Computed values

| crystal | space group | case | functional | remark | net magnetic moment μ [μB/atom] | lab value |
|---|---|---|---|---|---|---|
| MoTa4 | - | (001) slab, thickness ≈ 8 Å, indexed as {100} in the underlying cubic cell, Zr substituted for the outermost Ta | GGA-PBEsol | doubtful | 0.08 | - |
| α-copper(II) orthovanadate | P-1 | - | r²SCAN | - | 0.23 | - |
| Pt3Ni4 | R3m | (11-20) surface, 6.6 Å film | WC | - | 0.56 | - |
| FeMnB3 (001) | Cmcm | thickness t = 10.3 Å | HSE | - | 1.02 | - |
| SnPd2U2 | P4/mbm | - | GAM | - | 1.16 | - |
| MnSnSb2O8 | Cmmm | (010) surface, 3.4 Å film | r²SCAN | not the ground state | 0.25 | - |
| Co2Ge (dicobalt germanide) | P4/nmm | (001) surface, thickness t = 5.8 Å | rev-vdW-DF2 | - | 0.69 | - |
| Fe3GeTe2 (FGT) | P6_3/mmc | 2D sheet, 1 monolayer | r2SCAN+rVV10 | - | 1.18 | - |
| GaNi4Pt4 | - | (100) slab, film thickness ~8 Å, plane indexed on the ordered lattice, Fe replacing the outermost Ni atoms | GGA-PBEsol | - | 0.85 | - |
| trirutile nickel antimonate (100) | - | thickness t = 9.3 Å | HISS | - | 0.22 | - |
| double perovskite ReFeCa2O6 | - | - | GGA-PBEsol | doubtful | 0.30 | saturation moment per atom 0.22 μB (double perovskite, 4.2 K, at 5 T) |
| Ga2Ce | P6/mmm | - | GGA-PBEsol | - | 0.17 | saturation moment per atom 0.4667 μB |
| rock-salt neptunium antimonide | - | - | HSE | - | 1.97 | - |
| CuRhSr2O6 | - | (100) slab, approx. thickness 10 Å, N instead of the outermost O | r²SCAN | - | 0.30 | - |
| Ga4NiCo2Ir | R-3m | - | HSE | - | 0.33 | - |
| MnLaSbO6 (11-20) | P312 | thickness t = 7.7 Å | r²SCAN | - | 0.33 | - |